compound, space group, system, measured, functional, magnetic moment [μB per atom]
Co3 V2, I4/mmm, -, -, DFT-LDA, 0.3
Co1 Fe1 Si1 Ti1, F-43m, -, saturation moment per atom 0.3108 μB (magnetometry), vdW-DF-cx, 0.3
Ir1 Mo1 O6 Ru1, P3m1, "+1% equibiaxial strain in (0001), other strain components zero", -, DFT-LDA, 0.2
Ba3 Fe1 Nb2 O9, P-3m1, -, -, AM05+SOC, 0.1
TiCoGe, P-62m, -3.6% uniaxial strain along [11-20], -, optB88-vdW, 0.0
GdScO2, R-3m, -, -, r2SCAN meta-GGA, 1.8
Eu2 Fe1 H6, Fm-3m, -, -, N12, 1.6
Cd1 Mn2 O6 Sn1, R3, lattice fixed to that of ZnMn2SnO6, -, DFT-LDA, 0.8
Co3N, P6322, "-2.25% biaxial strain in the (11-20) plane, other dimensions held", -, AM05, 0.5
AlB2-type manganese diboride, -, [0001]–[11-20] shear strain: +3.38%, "unstrained MnB2 (AlB2 type, P6/mmm): saturation moment per atom 0.0633 μB", HISS, 0.0
CoCu2Pd2, P3m1, at 16 GPa, -, r2SCAN+SOC, 0.5
Rb3Cr3Te5S, Cm, -, -, HSE06 hybrid DFT, 0.8